Within PBEsol, triclinic Na6AsPS4Se4 (P1) is found to have a volume per atom of 23 Å3/atom.
zinc-blende Si0.5Sn0.5 was studied in PET-OMAD-S (machine-learned potential), where its volume per atom equals 27 Å3/atom.
When ZrCl4 (P2/c) is measured, the volume is 27.82 Å³/atom (diffraction). monoclinic zirconium chloride (P2/c) was studied in PBE+D3(BJ) (remark: doubtful), where its volume per atom equals 28 Å3/atom.
Within PET-OMat-S (machine-learned potential), orthorhombic Sn2CuAu (Imm2) is found to have a volume per atom of 22 Å3/atom.
When LaRhO3 (Pnma) is measured, the volume is 12.43 Å³/atom (294 K, diffraction). orthorhombic lanthanum rhodium oxide (Pnma) was studied in PBEsol, where its volume per atom equals 12 Å3/atom.
Experiment gives HgSr (Pm-3m) a volume of 30.93 Å³/atom (diffraction). Within MACE-MPA-0 (machine-learned potential), rhombohedral HgSr (R-3m) is found to have a volume per atom of 33 Å3/atom.
In experiments on Pt3Gd (Pm-3m), the volume is 17.12 Å³/atom (diffraction). Within r2SCAN, cubic Pt3Gd (Pm-3m) is found to have a volume per atom of 17 Å3/atom.
Within LDA, cubic ordered Si0.25Ge0.75C (P-43m) is found to have a volume per atom of 11 Å3/atom.
monoclinic K5RbF6 (C2/m) was studied in r2SCAN, where its volume per atom equals 19 Å3/atom.
Measurements on TiSi2 (Fddd) find a volume of 14.14 Å³/atom (diffraction). Within PET-MAD-S 1.6 (machine-learned potential), C49 titanium disilicide is found to have a volume per atom of 14 Å3/atom.
tetragonal NiCoMn2 (P4/mmm) was studied in MEAM (force field) (remark: doubtful: it relaxed to a cell whose proportions differ from the given one's by over 8%), where its volume per atom equals 11 Å3/atom.
In experiments on KO4Br (Pnma), the volume is 16.50 Å³/atom (diffraction). tetragonal KO4Br (I4_1/a) was studied in SevenNet-l3i5 (machine-learned potential), where its volume per atom equals 18 Å3/atom.
InAl3O6 (R3) was studied in MACE-MPA-0 (machine-learned potential), where its volume per atom equals 10 Å3/atom.
GaAlN2 (P3m1) was studied in PBEsol, where its volume per atom equals 11 Å3/atom.
orthorhombic NbTaO5 (Pmn2_1) was studied in CHGNet 0.3.0 (machine-learned potential), where its volume per atom equals 14 Å3/atom.
Within PBEsol, orthorhombic Ge2Si (Imma) is found to have a volume per atom of 22 Å3/atom.